hcp metallic silver [P63/mmc], biaxially strained by +0.75% in the (0001) plane; EAM (force field) (remark: without LO-TO splitting); highest zone-center phonon: 172 cm-1
ordered Ga0.5Al1.5O3 [Cm], uniaxial strain ε = +2% along [100]; PBE; hole mass (harmonic mean over directions): 4.275 m_e; energy relative to the unstrained cell: 2.004 meV/atom; uniaxial stress, positive in tension: 3.405 GPa
Pb3Sn2Se2Te3 [I4mm], uniaxial strain ε = -3% along [110]; PBE; computed band gap: 0.3 eV
ScAlN2 [P3m1], at 10 GPa; PBE; computed smallest direct gap: 2.127 eV
Zr2MnCoSe2 [R3m], biaxially strained by -2% in the (0001) plane; MACE-MPA-0 (machine-learned potential); volume: 17 Å³/atom
Pb2Mn2PAs [Pmm2]; PBE (remark: doubtful); lattice constant c: 7.625 Å
FeZnC2O6 [P-1]; PBE+U; largest spin moment on one atom: 3.770 μB
rutile SnO2 [P42/mnm]; PBE; electron effective mass: 0.16 m_e [expt.: electron mass = 0.3 m_e (density-of-states)]
RhCu [P-6m2]; PBE; magnetic moment: 0.2 μB/atom
ordered GaP0.5As0.25Sb0.25 [Cm]; PBEsol (remark: doubtful: the gap is so narrow that the bands may be inverted); electron effective mass: 0.06 m_e
CuGeAs [F-43m]; PBE; formation energy: 0.1 eV/atom
ordered PtGe0.5Si0.5 [Pmn21], uniaxial strain ε = -1.5% along [010]; PBEsol; lattice constant a: 3.659 Å; lattice constant b: 5.620 Å; lattice constant c: 6.017 Å; density: 13.18 g/cm³; mean distance to the nearest neighbour: 2.450 Å; shortest distance from Ge to its first shell of neighbours: 2.485 Å
Na2NiO2 [I4/mmm]; r²SCAN0; magnetic moment: 0.4 μB/atom
C14 Laves phase TiFe2 [P63/mmc], +3.6% uniaxial strain along [0001]; EAM (force field); volume: 13 Å³/atom [expt.: unstrained TiFe2 (P63/mmc): volume = 13.00 Å³/atom (diffraction)]
rock-salt VC [Fm-3m]; GFN1-xTB (tight binding); longitudinal speed of sound in a polycrystal: 7.833 km/s; transverse speed of sound in a polycrystal: 4.376 km/s; elastic Debye temperature: 702.7 K
Mn3Fe5 [Cmm2], P = 6 GPa; PBEsol; longest distance from Fe to its first shell of neighbours: 2.411 Å; change in volume: -2.421 %
GaBP2 [P-4m2]; LDA; elastic constant C44: 100.8 GPa; Poisson's ratio (Hill average): 0.225; Vickers hardness (empirical estimate): 12.66 GPa; longitudinal speed of sound in a polycrystal: 7.828 km/s; transverse speed of sound in a polycrystal: 4.666 km/s; elastic Debye temperature: 618.6 K
Li2MnV3O8 [R3m], relaxed from R3 at 2 GPa; PBE; density: 4.111 g/cm³; mean distance to the nearest neighbour: 1.937 Å; shortest distance from V to another atom: 1.889 Å
ZnSiS3, sheet, with the lattice vectors of CdSiS3; LDA (remark: doubtful); work function: 5.4 eV
In3GaP4 [P-43m], -3% uniaxial strain along [111]; PBE+D4; computed band gap: 0.7 eV [expt.: In0.75Ga0.25P (P63mc): band gap = 1.6 eV (nanostructure, 10 K, photoluminescence assigned to band-to-band emission)]
eskolaite (chromium sesquioxide), biaxially strained by +0.5% in the (0001) plane; PET-OMat-S (machine-learned potential); volume: 10 Å³/atom [expt.: unstrained Cr2O3 (R-3c): volume = 9.64 Å³/atom (diffraction)]
KCuH3 [I4/mcm]; PBEsol (remark: doubtful: the cell's symmetry or starting geometry may have kept it from a lower structure); lowest optical phonon at the zone centre (negative if imaginary): 86.49 cm⁻¹
BaPtPb [P-6m2]; PET-MAD-S 1.6 (machine-learned potential); shear modulus (Hill average): 11.81 GPa; Young's modulus (Hill average): 32.76 GPa; elastic constant C11: 84.46 GPa; elastic constant C12: 74.67 GPa; elastic constant C13: 32.28 GPa; elastic constant C33: 44.78 GPa
Ga2TeSe [R3m]; GW (G0W0 from PBEsol); computed band gap: 1.0 eV [expt.: GaTe0.5Se0.5 (alloy, monoclinic, C2/m): band gap = 1.8 eV (nanostructure, photoluminescence)]